TiCu₂ (Cmcm) | r²SCAN | lattice constant a 7.918 Å | lattice constant b 4.523 Å | lattice constant c 4.376 Å | density 7.415 g/cm³ | mean distance to the nearest neighbour 2.561 Å
IrW₃O₈ (Immm) | optB86b-vdW | density of states within about 0.4 eV of the Fermi level 0.480 states/eV per atom
NaGeP (R3m) | PET-OMat-S (machine-learned potential) | lowest optical phonon at the zone centre (negative if imaginary) 102.1 cm⁻¹ | mean lattice thermal conductivity at 300 K 5.752 W/(m K) | lattice thermal conductivity across the c axis at 300 K 7.682 W/(m K) | lattice thermal conductivity along the c axis at 300 K 1.893 W/(m K) | mean lattice thermal conductivity at 300 K with a single isotope of each element 6.038 W/(m K)
Na2SnZrSe4 (P2/m) | GGA-PBEsol (remark: without LO-TO splitting) | highest zone-center phonon frequency 222 cm-1
Nb₃Au (Pm3̄n), +0.5% isotropic strain within the (110) plane | r2SCAN+SOC | volume 18 Å³/atom; vs experiment: unstrained Nb3Au (Pm-3n): volume = 17.66 Å³/atom (diffraction)
PN2Cl5 (P1) | PET-MAD-S 1.6+D3(BJ) (machine-learned potential) | bulk modulus 6 GPa
LiZrPdAl (F4̄3m) | GGA-PBEsol | formation energy -0.7 eV/atom
MgSc₂Se₄ (I4̄2m), fixed MgAl₂Se₄ cell | GGA-PBEsol | lowest optical phonon at the zone centre (negative if imaginary) 40.28 cm⁻¹ | mean electronic relative permittivity 6.670 | long-wavelength refractive index (mean over directions) 2.583 | birefringence (extraordinary less ordinary index) -0.044